First-principles data

[r2SCAN+rVV10] CH3NH3SnI3 [Pm, monoclinic]: volume = 19.9 Å³ per atom
[r2SCAN meta-GGA] LuCuSi [P-6m2, hexagonal]: volume = 17.2 Å³ per atom [observed: LuCuSi (P63/mmc): volume = 17.33 Å³/atom (diffraction)]
[DFT (PBEsol)] ZnAl [P-6m2, hexagonal]: volume = 15.4 Å³ per atom
[r2SCAN+rVV10] disodium disilicate [Cc, monoclinic]: volume = 13.4 Å³ per atom [observed: Na2Si2O5 (P21/c): volume = 12.80 Å³/atom (diffraction)]
[r2SCAN meta-GGA] In2TeSe [R3m, rhombohedral]: volume = 34.1 Å³ per atom
[r2SCAN+rVV10] K2GeTe3 [C2/m, monoclinic]: volume = 38.4 Å³ per atom
[r2SCAN meta-GGA] LiCuI2 [I-42d, tetragonal]: volume = 29.9 Å³ per atom
[r2SCAN meta-GGA] Sc4B3C [Cmcm, orthorhombic]: volume = 13.4 Å³ per atom
[r2SCAN+D4] N2BrCl [R3m, rhombohedral]: volume = 29.2 Å³ per atom
[r2SCAN meta-GGA] Ca2NiN2 [I4/mmm]: volume = 15.3 Å³ per atom [observed: volume = 15.56 Å³/atom (297 K, diffraction)]
[DFT (PBEsol)] RhIrCuSn [F-43m, cubic]: volume = 14.5 Å³ per atom
[r2SCAN+rVV10] La4Ac [R-3m]: volume = 37.6 Å³ per atom
[r2SCAN+rVV10] LiYI4 [P2/m, monoclinic]: volume = 36.9 Å³ per atom
[DFT (PBEsol)] LiLaBiAs [P4/nmm, tetragonal]: volume = 24.1 Å³ per atom
[r2SCAN meta-GGA] Al3B4N [R3m, rhombohedral]: volume = 9.1 Å³ per atom
[r2SCAN+rVV10] Sr2NbO4 [I4/mmm, tetragonal]: volume = 14.5 Å³ per atom
[r2SCAN+U] LaNiF6 [P-1]: volume = 11.7 Å³ per atom
[r2SCAN meta-GGA] Li2CaSc3Al4 [P4/mmm, tetragonal]: volume = 20.5 Å³ per atom
[r2SCAN meta-GGA] LiAuZn [P3m1, trigonal]: volume = 14.9 Å³ per atom
[r2SCAN meta-GGA] AuZn2 [Cmcm]: volume = 15.1 Å³ per atom
[r2SCAN+rVV10] Cs4Te2Cl3 [P4/mmm, tetragonal]: volume = 37.7 Å³ per atom
[r2SCAN meta-GGA] Ra2PdZrO6 [P-3m1, trigonal]: volume = 16.6 Å³ per atom
[r2SCAN meta-GGA] Cs3RbO2 [R-3m, rhombohedral]: volume = 33.4 Å³ per atom
[r2SCAN meta-GGA] Mo3Re [Fm-3m, cubic]: volume = 15.4 Å³ per atom